First-principles data

[PBEsol] tetragonal BeHgS2 [P-4m2, No. 115]: hole eff. mass (directional harmonic avg.) = 0.303 m0, G_Hill = 31.31 GPa, VRH Young's modulus = 82.60 GPa, elastic stiffness constant C11 = 118.5 GPa, elastic stiffness constant C12 = 38.31 GPa
[Stillinger-Weber (force field)] wurtzite CdSe [P63mc], at 3 GPa: cell volume per atom = 26.3 Å3/atom [measured: CdSe (P63mc) at ambient pressure: volume = 28.05 Å³/atom (diffraction)]
[LDA] cubic BAs [F-43m]: calculated Eg = 1.10 eV [measured: band gap = 1.82 eV (zincblende)]
[PBEsol] tetragonal Au2CuAl [I-4m2, No. 119]: formation energy = -0.28 eV per atom
[MACE-MPA-0 (machine-learned potential)] tetragonal ordered Ta0.5Nb0.5Ru [P4/mmm, No. 123]: lowest zone-centre optic mode frequency (negative when imaginary) = 74.54 cm^-1
[PBE] wurtzite BP, (11-20)-plane biaxial strain: -2.4%: calculated minimum vertical band gap = 2.393 eV [measured: BP (F-43m): smallest direct gap = 4.25 eV (film, photo- and electroreflectance)]
[PBE+D3] B2 AuZn [Pm-3m], +1% uniaxial strain along [111]: basal-plane ρλ = 8.342 10⁻¹⁶ Ω m², ρλ along the c-axis = 8.079 10⁻¹⁶ Ω m², strain energy = 0.529 meV per atom, longitudinal stress in uniaxial tension (+) or compression (−) = 1.127 GPa
[r2SCAN] B2 RuTi [Pm-3m]: room-temperature resistivity = 5.3 μΩ-cm